DFT results

InS [C2/m] was studied in rVV10, where its volume equals 27.5 Å³ per atom. Experimentally, InS (Pnnm) has a volume of 23.29 Å³/atom (diffraction).
Within r2SCAN, Cu₂PS₄ [I4̄2m] is found to have a density of states N(E) averaged over approximately E_F ± 0.2 eV of 0.943 states/eV per atom.
Zr₃S₂Se₄ [R3] was studied in LDA (remark: doubtful: it includes the strain energy of another functional's geometry), where its formation enthalpy equals -1.45 eV per atom.
Ba3Hf3Sb2P4 [P-1] was studied in PBEsol, where its density of states N(E) averaged over approximately E_F ± 0.4 eV equals 0.298 states/eV per atom.
Ca₃At₄I₂ [P1̄] was studied in PET-MAD-S 1.6+D3(BJ) (machine-learned potential), where its K_0 equals 13 GPa.
Within DD-r²SCANH, ZnSr₂N₂ [C2/m] is found to have a calculated minimum vertical band gap of 1.486 eV.
Mo₂O₃ [R3̄c] (uniaxial ε_[112̄0] = +1.5%, ε_⊥ = 0) was studied in PBEsol, where its density of states N(E) averaged over approximately E_F ± 0.2 eV equals 0.162 states/eV per atom, its energy relative to the unstrained structure equals 3.068 meV per atom and its uniaxial normal stress (compression negative) equals 6.214 GPa.
AlP [P42/mnm] (+1.5% biaxial strain in the (100) plane) was studied in r2SCAN, where its energy relative to the unstrained structure equals 4.087 meV per atom and its average of the two in-plane principal stresses (tension taken as positive) equals 2.087 GPa.
purple plague (AuAl2) [Fm-3m] was studied in r2SCAN, where its a equals 6.010 Å, its ρ equals 7.676 g/cm³, its mean nearest-neighbour distance equals 2.603 Å, its d_min(Al–first shell) equals 2.603 Å and its longest Al–neighbour distance in the first coordination sphere equals 2.603 Å. In experiments on it, a = 6 Å (fluorite, 298 K) and the density is 7.5 g/cm³ (C1).
AgCd [P4/mmm] was studied in r2SCAN, where its bulk resistivity × MFP, basal plane equals 8.881 10⁻¹⁶ Ω m² and its ρ_0λ along c equals 9.024 10⁻¹⁶ Ω m².
Within r²SCANh, Ga₂In₂AsP₃ [C2] is found to have a calculated band gap E_g of 1.73 eV.
Within LDA, Ga₃Nb [I4/mmm] (-0.8% strain applied along the [001] axis) is found to have a density of states N(E) averaged over approximately E_F ± 0.2 eV of 0.162 states/eV per atom and an average Fermi velocity of 3.415 10⁵ m/s.
Au₉Nb₂Hf [P3̄m1] was studied in PBEsol (remark: doubtful: a missing or small moment may come from starting with too little spin, or none), where its formation enthalpy equals 0.06 eV per atom.
TiRh7 [Fm-3m] (+3% biaxial strain in the (001) plane, other dimensions held) was studied in PET-MAD-S 1.6 (machine-learned potential), where its energy relative to the unstrained structure equals 38.36 meV per atom and its average of the two in-plane principal stresses (tension taken as positive) equals 13.97 GPa.
SnPt₂Rh [P4/mmm] was studied in PET-OMat-S (machine-learned potential), where its lowest optical-branch frequency at the BZ center (negative for an imaginary mode) equals 86.26 1/cm.
Within PET-OMat-S (machine-learned potential), Y4Ti4Pb3Ge [I4mm] is found to have a formation enthalpy of -0.41 eV per atom.
Within SevenNet-0 (machine-learned potential), Cs2Rb6Te3Se [Fmm2] is found to have a K_0 of 11 GPa.
Within revPBE0, InGaTe5 [Cmc21] is found to have a calculated band gap E_g of 1.98 eV.
Within PBEsol, CuAu-type GaCuS₂ (remark: without LO-TO splitting) is found to have a highest phonon wavenumber at q = 0 (without LO–TO splitting) of 338 1/cm. As measured, GaCuS2 (chalcopyrite, I-42d) has a highest zone-centre phonon of 372 cm⁻¹ (Raman spectroscopy).
Pb3HgS2Te2 [P3m1] was studied in OFR2, where its formation enthalpy equals -0.30 eV per atom.
AlGaInN₃ [P3m1] (at a pressure of 2.5 GPa) was studied in PBEsol, where its volume equals 12.2 Å³ per atom.
NiIrMo₂ [Pmmm] was studied in r²SCAN+rVV10, where its density of states N(E) averaged over approximately E_F ± 0.4 eV equals 0.718 states/eV per atom.
Within TASK, CuHg2GaTe4 [I-42m] is found to have a calculated band gap E_g of 0.40 eV.
Within r²SCAN+SOC, Ta3Nb5Mo4 [I4/mmm] is found to have a volume of 17.1 Å³ per atom.